| Crystal | Space group | experimental value | Theory | Result |
|---|---|---|---|---|
| RbFeO2 | P6322 | - | r²SCAN+U | theoretical density 4.17 g/cm³; formation energy with respect to competing phases 84 meV atom⁻¹ |
| MgZn₂Be₂Te₅ | I4̄2d, tetragonal | - | r²SCAN+rVV10 | heat of formation -0.58 eV per atom |
| Ni₂Al₂O₅ | C2/m, monoclinic | - | r²SCAN+U | theoretical density 4.95 g/cm³; formation energy with respect to competing phases 39 meV atom⁻¹ |
| Bi4O5S | Pbcn | - | DFT-r2SCAN | net magnetic moment μ 0.00 μ_B/atom |
| nickel monosilicide | C2/m, monoclinic | NiSi (Pnma): volume = 12.10 Å³/atom (diffraction) | DFT-r2SCAN | V/N 11.8 Å³ per atom |
| C5H4 | P21/m | - | r²SCAN+rVV10 | modulus of rigidity 32 GPa; tensile modulus 81 GPa |
| Co₆NiPt | P6̄m2, hexagonal | - | DFT-r2SCAN | compression modulus 227 GPa |
| BiCdTe | R-3m | - | optB86b-vdW | theoretical density 7.22 g/cm³; formation energy with respect to competing phases 92 meV atom⁻¹; density of states at the Fermi energy 0.05 per eV per atom |